Computed values

Au1 Ni5 Zn6 [Pmmm, no. 47] by DFT-PBEsol => lowest zone-center optical phonon frequency (negative if imaginary) 86.29 cm⁻¹
Sn2GeSiO8 [Pmmm], +2% biaxial strain in the (100) plane, other dimensions held by MACE-MPA-0 (machine-learned potential) => strain-induced change in total energy 10.24 meV/atom, average in-plane stress (tensile positive) 7.123 GPa
Cs2 F6 V1 [Cmcm, no. 63] by PBE+U => volume per atom 19.6 A^3/atom
Ce1 Pb2 S6 W1 [P4/mmm, no. 123] by DFT-r2SCAN => spin polarization P close to the Fermi level 35.95 %
Nb1 Te4 W1, 2D slab, in-plane strain: +2%, biaxial by DFT-PBE => work function 4.87 eV
GaAl2PAs2 [P3m1], -1% biaxial strain in the (0001) plane by WC => strain-induced change in total energy 2.426 meV/atom, average in-plane stress (tensile positive) -1.763 GPa
hafnium disulphide, 2D slab by DFT-r2SCAN => electron affinity (EA) 5.05 eV
WN [Fm-3m] by DFT (LDA) => formation energy per atom -0.14 eV/atom [experiment: WN (δ, WC-type, P-6m2): formation enthalpy = -24.5 kJ/mol (298 K)]
HgTiNSb [P3m1] by DFT-PBE => volume per atom 24.5 A^3/atom
C2 Mo1 Si1 [R3m, no. 160] by DFT-r2SCAN => near-Fermi-level density of states (DOS, window half-width ≈ 0.2 eV) 0.366 states/eV per atom, mean carrier speed at the Fermi energy 3.167 10⁵ m/s
titanium(IV) sulfide [P-3m1, no. 164], (0001)-plane biaxial strain: +3%, cell clamped out of plane by DFT (LDA) => mean carrier speed at the Fermi energy 2.818 10⁵ m/s, strain-induced change in total energy 16.93 meV/atom, average in-plane stress (tensile positive) 4.989 GPa
rock-salt TiN [Fm-3m], -0.8% uniaxial strain along [111] by PET-OMAD-S (machine-learned potential) => volume per atom 9.3 A^3/atom [experiment: unstrained TiN (Fm-3m): volume = 9.49 Å³/atom (diffraction)]